First-principles data

wurtzite MnSe; HSE06 hybrid DFT (remark: not the ground state); magnetic moment: 2.5 μ_B/atom
MgMn2F6 in R-3; HSE12; magnetic moment: 1.1 μ_B/atom
tungsten cobalt germanide (WCoGe) in No. 189; DFT-LDA; magnetic moment: 0.2 μ_B/atom
intermetallic Mn₄Co₃Ni in No. 139, (100) surface plane, 8.0 Å film; DFT (PBEsol); magnetic moment: 2.0 μ_B/atom
FeCoSi in P-62m; DFT (PBEsol); magnetic moment: 0.9 μ_B/atom
rubidium cobalt oxide (Rb₂CoO₃) in No. 64; WC (remark: not the ground state); magnetic moment: 0.2 μ_B/atom
intermetallic MnPd₂Ga, slab model of the (100) surface, about 8 Å thick ({110} on the underlying tetragonal axes), with Al for the outermost Ga; r2SCAN meta-GGA; magnetic moment: 1.2 μ_B/atom
intermetallic IrCo₂Ga in No. 216; r2SCAN meta-GGA; magnetic moment: 0.9 μ_B/atom
calcium manganese gallium germanide (Ca₃MnGa₃Ge₂), slab model of the (101̄0) surface, about 12 Å thick (on the ordered crystal's own axes), with Sr for the outermost Ca; r2SCAN meta-GGA; magnetic moment: 0.4 μ_B/atom
CoPt5 in Cmmm, (010) surface, 5.8 Å film; r2SCAN+rVV10; magnetic moment: 0.6 μ_B/atom
intermetallic CoAl₃ in No. 194, (0001) surface plane, 3.7 Å film; DFT-LDA; magnetic moment: 0.1 μ_B/atom
vanadium bismuth oxide (VBiO₃) in No. 62, (100) surface plane, 11.2 Å film; LDA+U; magnetic moment: 0.4 μ_B/atom
YMn2GeSi in I4mm, (100) surface, 3.9 Å film; r2SCAN meta-GGA; magnetic moment: 1.4 μ_B/atom
intermetallic MnFe₂Ni in No. 99; PBEsol+SOC; magnetic moment: 0.7 μ_B/atom
barium iridium palladium oxide (BaIrPdO₆) in No. 149, (112̄0) surface plane, 10.5 Å film; BEEF-vdW; magnetic moment: 0.0 μ_B/atom
Sc₂Mn₂Fe₃CoC₂ in No. 69; HSE12; magnetic moment: 1.5 μ_B/atom
hafnium zirconium vanadium sulfide (HfZrVS₆) in No. 149, 2D sheet, 1 layer; rVV10; magnetic moment: 0.1 μ_B/atom
titanium manganese selenide (TiMnSe₄) in No. 12, 2D sheet, 1 layer; rev-vdW-DF2; magnetic moment: 0.4 μ_B/atom
VCo4Al5 in P4/mmm, (101) surface, 8.3 Å film; DFT (PBEsol); magnetic moment: 0.2 μ_B/atom
LaCeCoNiN in No. 74; r2SCAN meta-GGA; magnetic moment: 0.3 μ_B/atom
MnAl2Ge in Cmcm, (001) surface, 15.7 Å film; HSE12; magnetic moment: 0.6 μ_B/atom
intermetallic Fe₃CoPtNi in No. 38; GAM; magnetic moment: 1.9 μ_B/atom
Co2Si in Pnma; HSE06 hybrid DFT (remark: doubtful: the cells may be in different spin or electronic states, so their differences needn't come from the stated change); magnetic moment: 0.6 μ_B/atom
intermetallic La₃Cu₂Sn₂ in No. 71, (100) surface plane, 8.8 Å film; DFT (PBEsol); magnetic moment: 0.1 μ_B/atom
BaMnPF in No. 129, (100) surface plane, 3.9 Å film; DFT (PBEsol); magnetic moment: 0.7 μ_B/atom
thulium manganese oxide (TmMnO₃) in No. 62; r2SCAN meta-GGA; magnetic moment: 1.1 μ_B/atom
intermetallic NiPt in No. 10; r2SCAN meta-GGA; magnetic moment: 0.6 μ_B/atom; vs measured: Ni0.5Pt0.5 (alloy, Fm-3m): saturation moment per atom = 0.22 μB (average moment per atom)
intermetallic Co₅Ag₃ in No. 65; DFT (PBEsol); magnetic moment: 1.0 μ_B/atom
rubidium manganese iodide (Rb₂MnI₆) in No. 225, (111) surface plane, 12.8 Å film; PBEsol+SOC; magnetic moment: 0.4 μ_B/atom
Cs2VCl4Br2 in I4/mmm, (100) surface, 11.0 Å film; DFT (PBEsol); magnetic moment: 0.1 μ_B/atom
MnGe₄Se₅ in No. 79, (110) surface plane, 12.3 Å film; optPBE-vdW; magnetic moment: 0.5 μ_B/atom
zirconium molybdenum oxide (ZrMoO₄) in No. 141, (110) surface plane, 8.8 Å film; HISS; magnetic moment: 0.3 μ_B/atom